- tetragonal strontium zirconium lead oxide Sr<sub>2</sub>ZrPbO<sub>6</sub> in I4/m, tetragonal: PBE V/N 15 Å³/atom
- trigonal gallium aluminum arsenide GaAlAs<sub>2</sub> in P3m1, trigonal, -1% biaxial strain in the (0001) plane: SevenNet-0+D3(BJ) (machine-learned potential) V/N 23 Å³/atom
- orthorhombic intermetallic GdAlPb in Cmcm, orthorhombic: PBE+U V/N 26 Å³/atom
- rhombohedral barium aluminum zirconium oxide BaAl<sub>2</sub>ZrO<sub>6</sub> in R32, rhombohedral, at 12 GPa: rigid-ion Morse (force field) V/N 10 Å³/atom
- cubic tungsten molybdenum oxide WMoO<sub>6</sub> in Fm-3m, cubic: r2SCAN V/N 14 Å³/atom
- tetragonal strontium niobium zirconium oxide Sr<sub>2</sub>NbZrO<sub>6</sub> in P4/mmm, tetragonal: PBEsol V/N 14 Å³/atom
- CSi7 in Cm, +1.5% biaxial strain in the (001) plane: PET-OMat-S (machine-learned potential) V/N 18 Å³/atom
- cubic copper oxide Cu<sub>2</sub>O in Pn-3m, cubic, +1.5% uniaxial strain along [001]: PBE+D3(BJ) V/N 13 Å³/atom [observed: unstrained Cu2O (Pn-3m): volume 12.97 Å³/atom (diffraction)]
- orthorhombic lead zirconium titanium oxide Pb<sub>3</sub>Zr<sub>2</sub>TiO<sub>9</sub> in Amm2, orthorhombic, -4.5% biaxial strain in the (100) plane: r2SCAN+rVV10 V/N 13 Å³/atom
- orthorhombic GeSiCSn in Pmm2, orthorhombic: PBE V/N 18 Å³/atom
- γ′-Fe<sub>4</sub>C, spins alternating (111) planes: PBE (remark: doubtful) V/N 11 Å³/atom
- orthorhombic intermetallic SnPb<sub>7</sub> in Pmm2, orthorhombic, at 2 GPa: PBEsol V/N 38 Å³/atom